Computed values

PBEsol predicts that NbTiN2 (R3m) (remark: without LO-TO splitting) has a highest zone-center phonon frequency of 573 cm-1.

PBEsol gives InAlN2 (R-3m) (remark: without LO-TO splitting) a highest zone-center phonon frequency of 607 cm-1.

PBE predicts that alpha-cesium chloride (Pm-3m, cubic) (remark: without LO-TO splitting) has a highest zone-center phonon frequency of 74 cm-1. In the lab, CsCl (Pm-3m) shows a highest zone-centre phonon of 101 cm⁻¹ (film, far-infrared transmission).

PBEsol gives zinc-blende beryllium selenide (F-43m, cubic) (uniaxial strain ε = +0.75% along [111]) (remark: without LO-TO splitting) a highest zone-center phonon frequency of 507 cm-1. Experiment gives BeSe (F-43m) a highest zone-centre phonon of 501 cm⁻¹ (film, Raman scattering).

PBEsol predicts that Zn2SrAs2 (P-3m1, trigonal) (remark: without LO-TO splitting) has a highest zone-center phonon frequency of 197 cm-1.

PBEsol gives PtCuIrRu (P4mm, tetragonal) (remark: without LO-TO splitting) a highest zone-center phonon frequency of 258 cm-1.

PBE predicts that hexagonal WC (P-6m2) (+2.25% biaxial strain in the (10-10) plane) (remark: without LO-TO splitting) has a highest zone-center phonon frequency of 578 cm-1.

PBEsol predicts that c-boron phosphide (remark: without LO-TO splitting) has a highest zone-center phonon frequency of 810 cm-1. In the lab, it shows a highest zone-centre phonon of 794 cm⁻¹ (zinc blende, 300 K, Raman scattering).

PBEsol predicts that BAl2P2As (P3m1, trigonal) (remark: without LO-TO splitting) has a highest zone-center phonon frequency of 694 cm-1.

PBEsol predicts that B1 potassium fluoride (at p = 5 GPa) (remark: without LO-TO splitting) has a highest zone-center phonon frequency of 239 cm-1. As measured, KF (Fm-3m) at ambient pressure has a highest zone-centre phonon of 185.8 cm⁻¹.

PBEsol gives ZrSnSe4 (I-4, tetragonal) (remark: without LO-TO splitting) a highest zone-center phonon frequency of 266 cm-1.

PBEsol predicts that GaAuSc (P6_3mc, hexagonal) (remark: without LO-TO splitting) has a highest zone-center phonon frequency of 252 cm-1.